Calculated properties

formula, symmetry, case, experimental value, theory, remark, result
Cr2SiO4, Fddd, -, -, r2SCAN+rVV10, -, theoretical band gap 2.38 eV
Ba2HoTaO6, I4/m, -, -, hybrid DFT (HSE06), without spin-orbit coupling, "density-of-states mass of the electrons in HSE06 1.83 mₑ; complexity factor of the electrons in HSE06 4.9; electron mass in HSE06, in the lightest direction 0.47 mₑ; electron mass in HSE06, in the heaviest direction 0.77 mₑ; least vertical distance from the electrons' band to the next, near its edge, in HSE06 0.00 eV; assured complexity factor of the electrons in HSE06 4.9"
Tl3O4, Fd-3m, -, -, DFT (r2SCAN), -, bulk modulus 110 GPa
Ag2InGaSe4, I-4, -, -, DFT (r2SCAN), -, density 5.62 g/cm³; energy above competing phases 1 meV/atom; cohesive energy 3.17 eV/atom
KOsO3, Pm-3m, -, -, DFT (r2SCAN), -, net moment 0.00 μB per atom
Y3InSe6, R3, -, -, DFT (r2SCAN), -, energy of formation -1.76 eV per atom
Ge2TeSe, P21/m, -, -, HSE06 with spin-orbit coupling, -, theoretical band gap 0.85 eV
γ-Nb4N3, I4/mmm, -, -, "r2SCAN, for the best-conducting or the mean polarisation", above a zero of ε1 at 1.11 eV that is too damped to count, energy of the lowest plasmon for the best-conducting or the mean polarisation 17.15 eV
Sc2ZrN3, P-3m1, spin-orbit: if heavy, -, anisotropic Eliashberg theory in r2SCAN, -, "superconducting temperature by anisotropic Eliashberg theory in r2SCAN, with any correction for spin-orbit coupling 0.6 K"
Y2Ni2Ga, Immm, -, -, "r2SCAN, from the Fermi surface", -, mean plasma frequency 3.90 eV
La2Ni5Cu12, R-3m, -, -, "r2SCAN, from the optical spectrum", -, plasma energy of the free electrons 3.08 eV
ordered Cd0.2Zn0.8Se, I-4, -, "Cd0.2Zn0.8Se (alloy, zincblende, F-43m): band gap = 2.37 eV (film, 300 K, spectroscopic ellipsometry)", an optimally tuned hybrid with spin-orbit coupling, -, theoretical band gap 2.64 eV
MgHgSn2As4, I-4, -, -, DFT (r2SCAN), -, electron-phonon coupling λ with 0.1 holes per atom in r2SCAN 0.44; logarithmic mean energy of the phonons that couple with 0.1 holes per atom in r2SCAN 8.1 meV; superconducting temperature by anisotropic theory with 0.1 holes per atom in r2SCAN 0.5 K; superconducting temperature with 0.1 holes per atom in r2SCAN 0.5 K
Ca2P2Se6, P21/c, "temperature: 300, bands: hse06, carriers: electrons, doping: 19", -, perturbation theory (r2SCAN), -, "electronic permittivity, as AMSET was given it 6.1"
Er3Co2Ge4, C2/m, (1 0 0) surface plane, -, DFT (r2SCAN), -, surface energy 1.37 J/m²
ordered PdIn0.5Al0.5, Fm-3m, (1 0 0) surface plane, -, DFT (r2SCAN), -, work function 4.59 eV
Sr2Pb3O8, C2/m, -, -, Boltzmann equation in r2SCAN, -, "share of the lattice thermal conductivity that is tunnelling between modes at 300 K by the Boltzmann equation in r2SCAN 3.92 %; ratio of the best direction's lattice thermal conductivity to the worst's at 300 K by the Boltzmann equation in r2SCAN 1.37; lattice thermal conductivity in r2SCAN at 300 K in the worst direction 4.88 W/(m K); mean width of the phonons, as a share of their frequency, at 300 K by the Boltzmann equation in r2SCAN 2.04 %; mean lattice thermal conductivity at 300 K by the Boltzmann equation in r2SCAN 5.79 W/(m K)"
ZnGaAlTe4, I-4, -, -, DFT (r2SCAN), -, lattice thermal conductivity along a at 300 K by the Boltzmann equation in r2SCAN 6.06 W/(m K); lattice thermal conductivity along b at 300 K by the Boltzmann equation in r2SCAN 6.06 W/(m K); lattice thermal conductivity along c at 300 K by the Boltzmann equation in r2SCAN 6.72 W/(m K); free path beyond which half of the heat is carried at 300 K by the Boltzmann equation in r2SCAN 110.8 nm; mean lattice thermal conductivity with one isotope of each element at 300 K by the Boltzmann equation in r2SCAN 6.44 W/(m K); share of the heat-carrying phonons' scattering that is by four-phonon collisions at 300 K by the Boltzmann equation in r2SCAN 7.9 %
Ag2ZnSnS4, I-42m, -, -, r2SCAN+rVV10, without LO-TO splitting, top optical phonon 344 cm⁻¹
LuNiAl2, Cmcm, -, -, DFT (r2SCAN), -, bulk modulus 106 GPa
Ca3Bi2O, Cmcm, element: Bi, -, r2SCAN+rVV10 with spin-orbit coupling, -, field gradient Vzz at Bi 76.09 10²¹ V/m²; asymmetry η of the gradient at Bi 0.09; quadrupole coupling of ²⁰⁹Bi 776.4 MHz; frequency of ²⁰⁹Bi's highest NQR line 129.3 MHz
CsPrS2, P63/mmc, -, -, r2SCAN+rVV10, -, shear modulus 24 GPa; Young's modulus 62 GPa
W5N6, P63/mcm, "temperature: 300, grain: 20", -, Boltzmann equation in r2SCAN, -, "mean width of the phonons, as a share of their frequency, at 300 K by the Boltzmann equation in r2SCAN 0.77 %; share of the lattice thermal conductivity that is tunnelling between modes at 300 K by the Boltzmann equation in r2SCAN 3.00 %"
Mg2CdZn2Te5, C2, temperature: 300, -, DFT (r2SCAN), -, lattice thermal conductivity in its best direction at 300 K by the Boltzmann equation in r2SCAN 6.66 W/(m K); mean lattice thermal conductivity with one isotope of each element at 300 K by the Boltzmann equation in r2SCAN 6.51 W/(m K); share of the heat-carrying phonons' scattering that is by four-phonon collisions at 300 K by the Boltzmann equation in r2SCAN 16.2 %; free path beyond which half of the heat is carried at 300 K by the Boltzmann equation in r2SCAN 204.9 nm; lattice thermal conductivity along a at 300 K by the Boltzmann equation in r2SCAN 6.34 W/(m K); lattice thermal conductivity along b at 300 K by the Boltzmann equation in r2SCAN 6.20 W/(m K)